| Compound | Space group | Case | Functional | V/N [Å³ per atom] | expt. |
|---|---|---|---|---|---|
| hexagonal WMoO2S2 | No. 187 | 2 GPa | PBE+D3(BJ) | 13.9 | - |
| beta-GaS | P63/mmc | started as P63/mmc | PBE+D3(BJ) | 21.8 | volume = 21.57 Å³/atom (diffraction) |
| InGa3Te2Se2 | P3m1 | - | SevenNet-0+D3(BJ) (machine-learned potential) | 28.3 | - |
| orthorhombic Li2ScTa | No. 25 | ε_[100] = +0.75%, uniaxial | LDA | 17.8 | - |
| cubic perovskite lead titanium oxide | - | starting symmetry: Pmmm | SCAN | 12.2 | PbTiO3 (P4mm): volume = 12.67 Å³/atom (158 K, diffraction) |
| monoclinic PdNb2S3Se3 | No. 8 | ε_[010] = -1.6%, uniaxial | PBE+D3(BJ) | 19.6 | - |
| orthorhombic YScAlN3 | No. 44 | - | PBEsol | 11.4 | - |
| monoclinic AlGa3O6 | No. 8 | biaxial ε∥ = +0.75%, (001) plane | PBEsol | 10.3 | - |
| rock-salt CsCl | Fm-3m | +1% uniaxial strain along [111] | CHGNet 0.3.0 (machine-learned potential) | 45.3 | unstrained CsCl (Fm-3m): volume = 43.24 Å³/atom (diffraction) |
| CaCu5-type SrCu5 | No. 191 | biaxial ε∥ = +1.5%, (0001) plane | PET-OMat-S (machine-learned potential) | 16.3 | unstrained SrCu5 (P6/mmm): volume = 16.21 Å³/atom (diffraction) |
| trigonal selenium | No. 154 | ε_[0001] = +1%, uniaxial | PBE+D3(BJ) | 24.2 | unstrained Se (P3221): volume = 27.10 Å³/atom (diffraction) |
| ReO3-type tungstic oxide | - | biaxial ε∥ = +0.8%, (111) plane | PBEsol | 13.9 | unstrained WO3 (P21/c): volume = 13.24 Å³/atom (diffraction) |
| hexagonal TlBi2 | No. 191 | - | PW91 | 33.4 | - |
| L12 AuAg3 | - | - | PBEsol | 16.9 | - |
| PdNi6 | Immm | -0.8% biaxial strain in the (010) plane | PBEsol | 11.0 | - |
| monoclinic MnFeGa2F10 | No. 12 | - | PBE | 13.5 | - |
| tetragonal cesium silver antimony iodide (Cs2AgSbI6) | No. 123 | 6 GPa | MACE-MPA-0 (machine-learned potential) | 36.8 | - |
| cubic NiHg4 | No. 229 | - | rev-vdW-DF2 | 23.1 | - |
| fluorite-type cobalt disilicide | - | biaxial ε∥ = -1%, (111) plane | LDA | 12.2 | unstrained CoSi2 (Fm-3m): volume = 12.87 Å³/atom (diffraction) |
| monoclinic Si2CO6 | No. 5 | ε_[010] = -2.4%, uniaxial | MACE-MPA-0 (machine-learned potential) | 10.6 | - |
| tetragonal TeMoSe6 | No. 123 | - | PET-MAD-S 1.6 (machine-learned potential) | 34.3 | - |
| rhombohedral Ti4VCN4 | No. 160 | biaxial ε∥ = +1.5%, (0001) plane | PBE | 9.7 | - |
| hexagonal In2SeS | No. 187 | - | SevenNet-l3i5+D3(BJ) (machine-learned potential) | 28.1 | - |
| monoclinic PbSi4CGe4 | No. 8 | - | PBEsol | 20.1 | - |
| trigonal Cd2SSe | No. 156 | - | Stillinger-Weber (force field) | 26.2 | - |
| Hf4Ir7Co | C2/m | - | PET-OMat-S (machine-learned potential) | 16.4 | - |
| monoclinic Ta2NbN3 | No. 8 | - | PBEsol | 10.7 | - |
| monoclinic Pd2GeSi | No. 11 | biaxial ε∥ = -1.2%, (001) plane | PET-OMat-S (machine-learned potential) | 15.7 | - |
| tetragonal KGdIr2Se6 | No. 123 | biaxial ε∥ = +2.4%, (001) plane | PBE | 24.6 | - |
| germanium (Ge) | - | - | PBEsol | 22.9 | volume = 22.63 Å³/atom (diffraction) |
| orthorhombic titanium monosilicide (TiSi) | No. 65 | - | LAK | 14.7 | - |
| β-Ge3N4 | P63/m | -3.6% biaxial strain in the (0001) plane | PBEsol | 11.7 | - |